Crystal & Space group & Theory & Result & observed \\
\hline
(C12H8Cl)Cl & P-1 & r²SCAN+D4 & mean atomic volume 11 Å³ per atom & volume = 10.75 Å³/atom (125 K, diffraction) \\
lutetium aluminum silicide Lu$_{2}$AlSi$_{2}$ & Immm, #71 & PBE & B$_{0}$ 92 GPa & - \\